Benchmark for YbNi4As2 (P42/mnm)

Lattice constant c: calculated: r2SCAN 3.7 Å | lab: 3.751 Å (powder X-ray diffraction)
Band gap: calculated: r²SCAN+rVV10 0.00 eV; r2SCAN 0.00 eV; PBEsol 0.00 eV; HSE06 0.00 eV | lab: 0 eV (a metal, no gap)
Lattice constant a: calculated: r2SCAN 7.209 Å | lab: 7.204 Å (powder X-ray diffraction)